Computed values

| formula | symmetry | system | method | remark | result | experimental value |
|---|---|---|---|---|---|---|
| V6YGe6 | #191 | - | DFT-r2SCAN | - | highest phonon energy 43 meV | - |
| double perovskite ScNaCs2F6 | - | - | DFT-r2SCAN | - | electron Frohlich coupling 17.5; mean longitudinal polar phonon 41 meV | - |
| La2CaTe4 | #10 | temp. 300 K | r2SCAN+rVV10 | - | lattice thermal conductivity within one 100 nm grain (a) 1.3 W/(m K); lattice thermal conductivity within one 100 nm grain (b) 2.1 W/(m K); lattice thermal conductivity within one 100 nm grain (c) 1.6 W/(m K) | - |
| germanium | #96 | negative charge carriers (e⁻) | r2SCAN+SOC | The undoped crystal's own electrons and holes change the coefficient by 10 μV/K or more up to 10¹⁸ per cm³ at 900 K, and the second set's often at heavier doping and lower temperature too. Those values hang on the gap, and on giving electrons and holes the same relaxation time. r2SCAN usually makes a gap too narrow. HSE06 gives these bands a gap of 0.93 eV | highest power factor over relaxation time (with a coefficient of at least 100 microvolt per K, 300 K) 5.1 ×10¹⁰ W/(m K² s); highest power factor over relaxation time (with a coefficient of at least 100 microvolt per K, 600 K) 95 ×10¹⁰ W/(m K² s) | - |
| cubic thallium iodide | - | - | r2SCAN+rVV10 | - | volume 37 Å³/atom | volume 36.99 Å³/atom (diffraction) |
| FeSbO2F2 | #15 | - | r2SCAN+U and PBEsol+U | - | static dielectric constant 20 | - |
| orthorhombic CuS | Cmcm | - | r2SCAN+SOC | The undoped crystal's own electrons and holes change the coefficient by 10 μV/K or more up to 10²¹ per cm³ at 300 K, up to 10²¹ at 600 K and up to 10²¹ at 900 K, and the second set's often at heavier doping and lower temperature too. Those values hang on the overlap, and on giving electrons and holes the same relaxation time. r2SCAN can close a real gap. HSE06 gives these bands no gap | undoped Seebeck coefficient (300 K) 8 μV/K; undoped Seebeck coefficient (600 K) 16 μV/K; undoped Seebeck coefficient (900 K) 24 μV/K | - |
| InSb2S4Cl | #12 | negative charge carriers (e⁻) | HSE06+SOC | - | Seebeck coefficient at 300 K (doping 1e+18 per cm³) -522 μV/K; Seebeck coefficient at 300 K (doping 1e+19 per cm³) -326 μV/K; Seebeck coefficient at 300 K (doping 1e+20 per cm³) -135 μV/K; Seebeck coefficient at 300 K (doping 1e+21 per cm³) -18 μV/K | - |